Computed values

Q: What does r2SCAN+D3(BJ)-ATM give for CdCN2 (cadmium cyanamide) [R-3m]?
A: The mean atomic volume is 13 Å³/atom.
Experimentally, it has a volume of 13.10 Å³/atom (diffraction).

Task: estimate the LDA result for InKS2 [R-3m].
Answer: mean atomic volume 23 Å³/atom
As measured, InKS2 (C2/c) has a volume of 27.91 Å³/atom (diffraction).

Q: What does r²SCAN give for LuTaO4 (lutetium tantalate) [Cmc21]?
A: The mean atomic volume is 13 Å³/atom.
Measurements on LuTaO4 (P2/c) find a volume of 11.92 Å³/atom (diffraction).

Task: estimate the r²SCAN result for GaIn3Cu4O8 [P-3m1].
Answer: mean atomic volume 13 Å³/atom

Task: estimate the MS1 result for AgCd2GaTe4 [I-42m].
Answer: mean atomic volume 33 Å³/atom

Q: What does GGA-PBEsol give for corundum-type indium oxide [R-3c] (ε_biax = +1.5% in the (11-20) plane)?
A: The mean atomic volume is 13 Å³/atom.
Experiment gives unstrained In2O3 (R-3c) a volume of 12.61 Å³/atom (diffraction).

Task: estimate the r²SCAN result for Ni9PtMn2 [P-3m1].
Answer: mean atomic volume 11 Å³/atom

Task: estimate the HISS+SOC result for Cr3Ta4 [P6/mmm] (+3.6% strain applied along the [0001] axis).
Answer: mean atomic volume 15 Å³/atom

Task: estimate the r2SCAN+SOC result for ZnLa4 [I4/mmm].
Answer: mean atomic volume 33 Å³/atom

Task: estimate the MACE-MPA-0 (machine-learned potential) result for VWRhNi [Pmmm].
Answer: mean atomic volume 13 Å³/atom

Q: What does GGA-PBEsol give for SnCu4 [I4/m] (ε_biax = -1.6% in the (001) plane)?
A: The mean atomic volume is 13 Å³/atom.

Q: What does r2SCAN+rVV10 give for AlB2-type yttrium diboride?
A: The mean atomic volume is 12 Å³/atom.
Experimentally, it has a volume of 12.12 Å³/atom (diffraction).

Task: estimate the r²SCAN result for B2 NiMn [Pm-3m].
Answer: mean atomic volume 12 Å³/atom
Experiment gives NiMn (Pm-3m) a volume of 13.23 Å³/atom (diffraction).

Task: estimate the BEEF-vdW result for Pt2Ir [P-3m1].
Answer: mean atomic volume 15 Å³/atom

Q: What does PET-OMAD-S (machine-learned potential) give for W2LaSi2C [P4/mmm]?
A: The mean atomic volume is 16 Å³/atom.

Task: estimate the vdW-DF3-opt2 result for Li3SbSeS3 [Cm].
Answer: mean atomic volume 22 Å³/atom